DFT results

When TaTi2C2Si [P-6m2] is calculated with GGA-PBE, the density of states within about 0.4 eV of the Fermi level is 0.369 states/eV per atom.

When WMo2Si6 [C222] is calculated with RPBE (remark: doubtful: it includes the strain energy of another functional's geometry), the energy of formation is -0.36 eV per atom.

We ran MACE-MPA-0 (machine-learned potential) on AlBN2 [Cm] and found that its volume is 9.0 Å³ per atom.

We ran GGA-PBEsol on a (11-20)-oriented surface of RhAl3 [P-6m2] (thickness t = 5.8 Å) and found that its surface energy is 1.55 J/m².

We ran r2SCAN+rVV10 on MoW2O9 [Cmmm] and found that its bulk modulus is 189 GPa.

When a (1 0 0)-oriented surface of Cd2HgF6 [Immm] (thickness t = 3.8 Å) is calculated with GGA-PBEsol, the ionization potential is 7.78 eV.

Experimentally, Ba4In2S5Te2 (P4/mbm) has a = 8.367, c = 11.04 Å (X-ray diffraction at room temperature). When Ba4In2S5Te2 [P4/mbm] is calculated with GGA-PBE, the lattice constant a is 8.488 Å and the lattice constant c is 11.16 Å.

When TaO2 (P42/mnm) is measured, the band gap is 0.3 eV (film, spectroscopic ellipsometry). When a (1 1 0)-oriented surface of TaO2 [I41/amd] (thickness t = 5.7 Å) is calculated with r2SCAN meta-GGA, the calculated band gap is 0.00 eV.

We ran DFT-LDA on the (100) surface of rutile HfO2 [P42/mnm] (4.8 Å film) and found that its ionization potential is 7.94 eV.

When the (010) surface of SnGeSi [Cm] (6.3 Å film, hydrogen-capped) is calculated with GGA-PBE, the ionization potential is 4.75 eV.

We ran DFT-LDA on a (100) thin film of WMoSi4 (t_film ≈ 8 Å, surface ∥ parent {001}_tet, As replacing the outermost Si) and found that its work function is 4.90 eV.

We ran GGA-PBEsol on GeO2 [P63/mmc] and found that its highest zone-centre vibration of the computed cell is 1085 cm⁻¹.